When NiTiC (P-62m, #189) is calculated with SevenNet-l3i5 (machine-learned potential) (remark: without LO-TO splitting), the highest-frequency Γ mode without LO–TO splitting is 532 1/cm.
When SrRu2O6 (P-31m) (+0.75% shear strain between [1-100] and [0001]) is calculated with PBEsol (remark: without LO-TO splitting), the highest-frequency Γ mode without LO–TO splitting is 652 1/cm. When unstrained SrRu2O6 (layered hexagonal, Ru honeycomb, P-31m) is measured, the highest zone-centre phonon is 632.5 cm⁻¹ (powder, 300 K, polarized Raman).
When Ga2Y3ScN6 (P3m1, #156) (constrained to the ScIn3Ga2N6 lattice) is calculated with r²SCAN (remark: without LO-TO splitting), the highest-frequency Γ mode without LO–TO splitting is 773 1/cm.
When Pd2YGe2 (I4/mmm, #139) (+1% axial strain in the [100] direction) is calculated with GAM (remark: without LO-TO splitting), the highest-frequency Γ mode without LO–TO splitting is 261 1/cm.
When PbSnGe2 (Pmc21, #26) (-0.8% equibiaxial strain in (001)) is calculated with PET-OMAD-S (machine-learned potential) (remark: without LO-TO splitting), the highest-frequency Γ mode without LO–TO splitting is 216 1/cm.
We ran r²SCAN on HgSe (mercuric selenide) (P3221, #154) (-0.75% axial strain in the [1-100] direction) (remark: without LO-TO splitting) and found that its highest-frequency Γ mode without LO–TO splitting is 227 1/cm. In the lab, unstrained HgSe (F-43m) shows a highest zone-centre phonon of 132 cm⁻¹ (far-infrared reflectivity).
When YRu2GeSi (I4mm) (+1% biaxial strain in the (001) plane) is calculated with r²SCAN (remark: without LO-TO splitting), the highest-frequency Γ mode without LO–TO splitting is 388 1/cm.
We ran HSE06 on MgCrO4 (magnesium chromate) (P21/c, #14) (remark: without LO-TO splitting) and found that its highest-frequency Γ mode without LO–TO splitting is 1088 1/cm.
We ran PET-OMAD-S (machine-learned potential) on Au4SnSb (C2/m) (remark: without LO-TO splitting) and found that its highest-frequency Γ mode without LO–TO splitting is 127 1/cm.
We ran r²SCAN on Sn8CoFe3 (P422, #89) (remark: without LO-TO splitting) and found that its highest-frequency Γ mode without LO–TO splitting is 209 1/cm.
When PdS2Cl6 (P-1) is calculated with r2SCAN+D3(BJ) (remark: without LO-TO splitting), the highest-frequency Γ mode without LO–TO splitting is 494 1/cm.
When F (fluorine) (R-3m, #166) is calculated with BLYP+D3 (remark: without LO-TO splitting), the highest-frequency Γ mode without LO–TO splitting is 915 1/cm.
When ScCuCl4 (I-4, #82) is calculated with r²SCAN (remark: without LO-TO splitting), the highest-frequency Γ mode without LO–TO splitting is 369 1/cm.
When Y2AsO2 (I4/mmm) is calculated with r²SCAN (remark: without LO-TO splitting), the highest-frequency Γ mode without LO–TO splitting is 570 1/cm.
When Ga4In2P3As3 (P3m1, #156) is calculated with PET-OMat-S (machine-learned potential) (remark: without LO-TO splitting), the highest-frequency Γ mode without LO–TO splitting is 351 1/cm.
We ran r2SCAN+D3(BJ) on TiSn4S4Se6 (P3m1, #156) (2 GPa) (remark: without LO-TO splitting) and found that its highest-frequency Γ mode without LO–TO splitting is 347 1/cm.
We ran PET-OMat-S (machine-learned potential) on MoIr5 (Cmmm) (at 12 GPa) (remark: without LO-TO splitting) and found that its highest-frequency Γ mode without LO–TO splitting is 245 1/cm.
We ran r²SCAN on V5Mo2 (I4/mmm) (on the lattice of Ta5Mo2) (remark: without LO-TO splitting) and found that its highest-frequency Γ mode without LO–TO splitting is 200 1/cm.
When Al3BP4 (Amm2, #38) is calculated with r²SCAN (remark: without LO-TO splitting), the highest-frequency Γ mode without LO–TO splitting is 592 1/cm.
When Y2La3Mg (P4/mmm, #123) is calculated with r²SCAN (remark: doubtful: it relaxed to a cell whose proportions differ from the given one's by over 8%; without LO-TO splitting), the highest-frequency Γ mode without LO–TO splitting is 203 1/cm.
We ran PBEsol on Y3AlC (Pm-3m) (remark: without LO-TO splitting) and found that its highest-frequency Γ mode without LO–TO splitting is 313 1/cm.
We ran PBEsol on IrLa (R-3m, #166) (remark: without LO-TO splitting) and found that its highest-frequency Γ mode without LO–TO splitting is 213 1/cm.
We ran r²SCAN on Sr2CP2BrI (Cm, #8) (remark: without LO-TO splitting) and found that its highest-frequency Γ mode without LO–TO splitting is 1302 1/cm.
When Ba2BiNbO6 (C2/m) (+1.6% uniaxial strain along [001]) is calculated with r2SCAN+D3(BJ) (remark: without LO-TO splitting), the highest-frequency Γ mode without LO–TO splitting is 752 1/cm.
When Au3Zr2Ag (P4/mmm, #123) is calculated with PBEsol (remark: without LO-TO splitting), the highest-frequency Γ mode without LO–TO splitting is 176 1/cm.
We ran PBEsol on SrTiO3 (P21/m) (+3% uniaxial strain along [001]) (remark: without LO-TO splitting) and found that its highest-frequency Γ mode without LO–TO splitting is 835 1/cm. In the lab, unstrained SrTiO3 (cubic perovskite, Pm-3m) shows a highest zone-centre phonon of 546 cm⁻¹ (earlier experimental reports).
When Mg2K2Si2O7 (P-31m, #162) is calculated with PET-OMAD-S (machine-learned potential) (remark: without LO-TO splitting), the highest-frequency Γ mode without LO–TO splitting is 912 1/cm.
We ran rVV10 on GaHgF4 (P-1, #2) (remark: without LO-TO splitting) and found that its highest-frequency Γ mode without LO–TO splitting is 544 1/cm.
When Zn5Au (P-62m, #189) (-0.5% equibiaxial strain in (0001)) is calculated with HSE06 (remark: without LO-TO splitting), the highest-frequency Γ mode without LO–TO splitting is 199 1/cm.
We ran WC on L12 Rh3Nb (remark: without LO-TO splitting) and found that its highest-frequency Γ mode without LO–TO splitting is 218 1/cm.
When Al2In4AsPSb4 (C2, #5) is calculated with HSE06 (remark: without LO-TO splitting), the highest-frequency Γ mode without LO–TO splitting is 346 1/cm.
When AuLuOS (Cmme, #67) is calculated with MACE-MPA-0+D3(BJ) (machine-learned potential) (remark: without LO-TO splitting), the highest-frequency Γ mode without LO–TO splitting is 481 1/cm.